Computed values

Compound & Space group & System & Method & Remark & Result & experiment \\
\hline
C18H22P2O4 & P-1 & - & SevenNet-0+D3(BJ) (machine-learned potential) & - & formation energy -0.27 eV/atom & - \\
CaMgAg3AuIn2 & Cm & - & LDA & - & computed band gap 0.00 eV & - \\
LiMgPt3Si & R3m & - & r²SCAN+D3(BJ) & - & formation energy -0.82 eV/atom & - \\
AgCuS (silver copper sulfide) & Cmcm & -2% (001) biaxial strain & HSE06 & - & computed smallest direct gap 0.738 eV & unstrained AgCuS (room-temperature orthorhombic (beta), Cmc21): band gap 0.9 eV (optical diffuse reflectance) \\
SeS2 (selenium disulfide) & P6_3/mmc & - & PET-OMat-S (machine-learned potential) & doubtful: it includes the strain energy of another functional's geometry & formation energy 0.61 eV/atom & - \\
Ti2Mo3 & R-3m & - & PBEsol & - & volume 15.3 Å³/atom & - \\
In3Ga4BN8 & P3m1 & - & PET-OMAD-S (machine-learned potential) & - & formation energy -0.22 eV/atom & - \\
21H-SiC & P3m1 & -3% biaxial strain in the (0001) plane & AM05 & - & computed band gap 1.30 eV & unstrained SiC (phase not stated): band gap 3.23 eV (one of several polytypes) \\
LiEu2Ga7 & P-4m2 & - & PBE+U & - & formation energy -0.44 eV/atom & - \\
LaYZn2Ga2 & P-3m1 & same cell size and shape as SrYZn2Ga2 & MS1 & - & density of states within about 0.2 eV of the Fermi level 0.475 states/eV per atom & - \\
Fe2Ni & Immm & -1% (010) biaxial strain & PBEsol+DMFT & - & largest lasting moment of a d shell in the paramagnet 1.542 μB; largest instantaneous moment of a d shell 2.280 μB; mass enhancement of the quasiparticles 3.224 & - \\
NiPd5Si3 & I-4m2 & uniaxially strained by -1% along [100] & r2SCAN & - & lattice constant c 16.64 Å; density 8.436 g/cm³; mean distance to the nearest neighbour 2.407 Å; shortest distance from Si to its first shell of neighbours 2.368 Å; longest distance from Si to its first shell of neighbours 2.503 Å; mean transverse strain 0.348 % & - \\
WTiSe4 & Cmmm & - & HSE06 & - & density of states within about 0.2 eV of the Fermi level 0.539 states/eV per atom & - \\
Al2PAs & P-4m2 & - & PBEsol+D3(BJ) & doubtful: it includes the strain energy of another functional's geometry & energy relative to the I-42d order 4.412 meV/atom & - \\
Y2ZrIr3 & P4/mmm & +2% biaxial strain in the (001) plane, other dimensions held & LAK & doubtful & density of states within about 0.2 eV of the Fermi level 0.525 states/eV per atom & - \\
BaSr3Cd4Bi4S2 & Amm2 & - & r2SCAN & - & longest distance from Sr to its first shell of neighbours 2.891 Å & - \\
CaPbSeS & P4mm & - & HSE06 & - & computed band gap 0.98 eV & - \\
Zn2Pb2As3P & C2 & - & N12 & - & formation energy 0.05 eV/atom & - \\
K3Ba6Bi2SbO3 & C2/m & - & HSE06 & - & computed smallest direct gap 0.744 eV; hole mass (harmonic mean over directions) 0.199 m_e & - \\
KInI3 & R3 & - & LDA & doubtful: the gap is so narrow that the bands may be inverted & mean electron effective mass 0.29 m_e & - \\
PbAl2HfO6 & Amm2 & - & r²SCAN+rVV10 & - & volume 11.0 Å³/atom & - \\
CoPtPd2 & Pmmm & - & MACE-MPA-0 (machine-learned potential) & - & shear modulus (Hill average) 71.37 GPa; Young's modulus (Hill average) 190.4 GPa; Poisson's ratio (Hill average) 0.334; longitudinal speed of sound in a polycrystal 4.636 km/s; transverse speed of sound in a polycrystal 2.313 km/s; elastic Debye temperature 316.6 K & - \\
Cd4SnTe5 & I4/mmm & - & r2SCAN & - & density of states within about 0.2 eV of the Fermi level 0.231 states/eV per atom & - \\
NaMnAsO4 & I-4 & - & HSEsol & - & net magnetic moment 0.71 μB/atom & - \\
MnAu3Ga & P2_1/m & - & r2SCAN & - & net magnetic moment 0.87 μB/atom & - \\
Ca6Ga2O & Fm-3m & - & r2SCAN & - & density 2.844 g/cm³; mean distance to the nearest neighbour 2.614 Å; lattice constant a 9.742 Å; mean distance from the Ga site to its 12 nearest neighbours 3.445 Å & - \\
PdAl2F5 & P4/mmm & same cell size and shape as PdTl2F5 & r2SCAN & - & mean distance to the nearest neighbour 2.239 Å; mean distance from the Al site to its 10 nearest neighbours 2.993 Å & - \\
Mg4Zn4S7Se & P3m1 & - & PBEsol & - & mean electron effective mass 0.19 m_e & - \\
HgMgSeTe & Pmn2_1 & - & SevenNet-l3i5 (machine-learned potential) & - & formation energy -0.63 eV/atom & - \\
Ni5Au2Sb & I4/mmm & on the lattice of Ni5Mn2Sb & PBEsol & - & density of states within about 0.2 eV of the Fermi level 0.717 states/eV per atom; shear modulus (Hill average) 94.42 GPa; Young's modulus (Hill average) 258.3 GPa; elastic constant C11 425.9 GPa; elastic constant C12 324.0 GPa; elastic constant C13 270.3 GPa & - \\
KMnCl3 (potassium manganese chloride) & Pm-3m & -2% (111) biaxial strain & PBEsol+U & - & net magnetic moment 0.00 μB/atom & - \\
rock-salt YN & Fm-3m & - & HSE06 & - & computed smallest direct gap 1.550 eV & smallest direct gap 1.45 eV (powder, optical absorption edge) \\